First-principles data

At the rVV10 level, a two-dimensional crystal of 1T-palladium diselenide (3-layer stack) shows a work function of 5.36 eV. Experiment gives PdSe2 (puckered pentagonal layered, Pbca) a work function of 4.88 eV (film, 20 layers, Kelvin probe force microscopy).
According to r2SCAN+rVV10, the (100) facet of IrNi2Rh [I-4m2, tetragonal] (5.4 Å thick film) has a work function of 5.25 eV.
At the r²SCAN level, a sheet of TiSe2 shows a work function of 5.43 eV.
According to HSE, the (10-10) facet of GaHf2Mn3 [P63/mmc, hexagonal] (8.5 Å thick film) has a work function of 4.08 eV.